Computed values

When InBPAs (R3m) is calculated with DFT-PBEsol, the formation energy is 0.01 eV per atom. When Cr$_7$MoN$_8$ (Cm) (+0.75% biaxial strain parallel to (001)) is calculated with DFT-PBE (remark: doubtful), the longest distance from Mo to its first shell of neighbours is 2.150 Å and the strain normal to the (001) plane is -0.483 %. We ran DFT-PBEsol on M-type LuTaO4 (C2/c) and found that its volume is 11.8 Å³ per atom. Measurements on LuTaO4 (P2/c) find a volume of 11.92 Å³/atom (diffraction). We ran PBE+SOC on Ti$_2$PdAu (Pmm2) and found that its density of states within about 0.2 eV of the Fermi level is 1.143 states/eV per atom and its mean Fermi velocity is 2.579 10⁵ m/s.